| Formula | Symmetry | System | Functional | Remark | Result | experimental value |
|---|---|---|---|---|---|---|
| hexagonal Mg₂Ni | - | under biaxial strain of -0.75% in the (10-10) plane | EAM (force field) | - | average volume per atom 19.1 Å^3/atom | unstrained Mg2Ni (P6222): volume = 17.25 Å³/atom (diffraction) |
| ordered Ti₀.₅Zr₀.₅C | P4/mmm | - | r²SCAN | - | ΔHf -0.95 eV/atom | - |
| plumbous chloride | - | freestanding sheet, isotropic in-plane strain of +1.5% | WC | - | theoretical band gap 2.91 eV | - |
| Cr₂N₂NbW | P4/nmm | under biaxial strain of +0.75% in the (100) plane | MACE-MPA-0 (machine-learned potential) | - | average volume per atom 11.1 Å^3/atom | - |
| Al₃As₂N | P3m1 | - | revPBE | doubtful: it includes the strain energy of another functional's geometry | ΔHf -0.36 eV/atom | - |
| AlO₄V₂ | I4₁/amd | under biaxial strain of -1% in the (001) plane | PBE | - | average volume per atom 10.0 Å^3/atom | unstrained AlO4V2 (Fd-3m): volume = 9.82 Å³/atom (diffraction) |
| Li3PS4 | I-42m | +2% uniaxial strain along [110] | PET-OMat-S (machine-learned potential) | - | average volume per atom 19.9 Å^3/atom | - |
| Cs2SnI6 | Fm-3m | -1% uniaxial strain along [001] | HSE06 | - | theoretical smallest direct gap 0.711 eV | - |
| Ba₂O₉SrTi₂Zr | Cmmm | - | MACE-MPA-0 (machine-learned potential) | without LO-TO splitting | highest-frequency Γ mode without LO–TO splitting 780 1/cm | - |
| ordered Hf₀.₂₅Ti₀.₇₅O₂ | Imm2 | - | SevenNet-l3i5 (machine-learned potential) | - | ΔE relative to the Cmmm configuration -0.996 meV atom⁻¹ | - |
| tin antimonide | P4/mmm | - | PBEsol | - | average DOS within approximately ±0.2 eV of the Fermi level 0.558 states/eV per atom | - |
| MnZn₄ | Im-3m | - | PBEsol | not the ground state | ρ_calc 5.889 g/cm3; mean nearest-neighbour distance 2.438 Å; a 5.630 Å; avg. NN distance at the Zn site (2 neighbors) 2.438 Å | - |